According to MACE-MPA-0 (machine-learned potential), a two-dimensional crystal of WS$_2$ (+3% uniaxial strain along the shortest lattice vector) has an energy relative to the unstrained cell of 6.831 meV/atom and a uniaxial stress, positive in tension of 2.299 N/m. At the DFT (PBE) level, FeCoF$_4$ in Cmmm, #65 shows a net moment of 0.23 μB/atom. According to DFT (PBEsol), Cd2Zn2S3Se in R3m (+3% uniaxial strain along [0001]) (remark: doubtful: the gap is so narrow that the bands may be inverted) has a hole mass (harmonic mean over directions) of 0.232 m_e. At the PBEsol0 level, PbSnI$_4$ in R$\bar{3}$m, #166 shows a computed smallest direct gap of 3.095 eV. According to SevenNet-l3i5 (machine-learned potential), α-GaAsO$_4$ in P3$_1$21, #152 ((0001) biaxial strain, ε$_∥$ = +2%, ε$_⊥$ = 0) has an energy relative to the unstrained cell of 2.522 meV/atom and a mean in-plane stress, positive in tension of 1.335 GPa. According to DFT (PBEsol), CdSiSb$_2$ in P4/mmm, #123 has a lowest optical phonon at the zone centre (negative if imaginary) of 46.68 cm⁻¹. According to DFT (PBE), NbRu$_3$O$_8$ in Cmmm, #65 (uniaxial [100] strain of -1.5%) has a volume of 11.0 Å³/atom. At the r2SCAN meta-GGA level, NbTi$_5$C$_2$N$_2$ in C2, #5 shows a mean distance from the Nb site to its 4 nearest neighbours of 2.162 Å. At the DFT (PBEsol) level, La$_2$Zr$_2$O$_7$ in Fd$\bar{3}$m, #227 ([001] axis strained by -2.4%, remaining dimensions unchanged) shows a hole mass (harmonic mean over directions) of 0.802 m_e, an energy relative to the unstrained cell of 7.649 meV/atom and a uniaxial stress, positive in tension of -6.954 GPa. At the r2SCAN meta-GGA level, ordered Mg$_2$Hf$_{0.5}$Ti$_{0.5}$O$_4$ in P222$_1$, #17 ((001) biaxial strain, ε$_∥$ = +2.4%, ε$_⊥$ = 0) shows a mean distance to the nearest neighbour of 2.003 Å, a shortest distance from Hf to its first shell of neighbours of 2.043 Å and a longest distance from Hf to its first shell of neighbours of 2.146 Å. According to DFT (PBEsol), Li2MnCl4 in Fmmm has a net moment of 0.00 μB/atom. At the DFT (PBEsol) level, ordered Ti$_{0.5}$Zr$_{0.5}$O$_2$ in P$\bar{4}$m2, #115 shows a computed band gap of 2.37 eV. Experiment gives Ti0.5Zr0.5O2 (alloy, Pbcn) a band gap of 3.65 eV (diffuse reflectance at room temperature).